## Cs2AgCuBr6 [I4/mmm]
HSEsol results
theoretical band gap: 0.3 eV

## FeCrO4 (ferrous chromate) [I-4]
HSE06 results
theoretical band gap: 1.6 eV

## Sr2ScNbO6 [P21/c]
HSE06 results
theoretical band gap: 4.6 eV

## Rb2ZrF6 (rubidium hexafluorozirconate) [P-3m1]
r2SCAN0 results
theoretical band gap: 10.5 eV

## K2MnSe2 [Ibam]
HSE06 results
theoretical band gap: 3.3 eV

## NH4I7 [R3m]
HSE06 results
theoretical band gap: 2.4 eV

## La3NiSb6 [C2/m]
r²SCAN results
theoretical band gap: 0.0 eV

## Zr3Co4Sn [I4/mmm]
r²SCAN results
theoretical band gap: 0.0 eV

## PdSe2Br6 [P-1]
HSEsol results
theoretical band gap: 2.4 eV

## K2SrCr2O8 [R-3m]
HSE06 results
theoretical band gap: 4.3 eV

## Ga2SeS [P-3m1]
DD-RSH-CAM with spin-orbit coupling results
theoretical band gap: 2.4 eV

## La3Ni2N3 [I4/mmm]
PBE results
theoretical band gap: 0.0 eV

## Si2NHCl6 [Cm]
r2SCAN+D4 results
theoretical band gap: 5.9 eV

## LuBi3O4Se2 [P4mm]
HSE06+D3 results
theoretical band gap: 1.7 eV

## RuSe2 (ruthenium diselenide) [I-42d]
HSE06 results
theoretical band gap: 0.0 eV
expt.: RuSe2 (Pa-3): optical gap 1.0 eV (298 K)

## PbReO4F [P21]
HSE06 results
theoretical band gap: 4.5 eV

## CHCl3 [Pnma]
r2SCAN+D4 results
theoretical band gap: 5.1 eV

## K2Cu2TiS4 [P42/mcm]
HSEsol results
theoretical band gap: 2.5 eV
expt.: band gap 2.04 eV (optical absorption)

## Li2Ni2TeO6 [C2/m]
r2SCAN+U results
theoretical band gap: 3.2 eV

## CsCr2NS2 [Pmm2]
r²SCAN results
theoretical band gap: 0.4 eV

## SrCu2ZnO4 [I4mm]
HSE06 results
theoretical band gap: 2.1 eV

## orthorhombic ZnSnN2 [Pna21]
DD-RSH-CAM with spin-orbit coupling results
theoretical band gap: 1.5 eV

## HoAu3 [I4/mmm]
PBE results
remark: 4f levels left out
theoretical band gap: 0.0 eV

## Ba4Mn3O9 [P-6m2]
r2SCAN+U results
theoretical band gap: 2.3 eV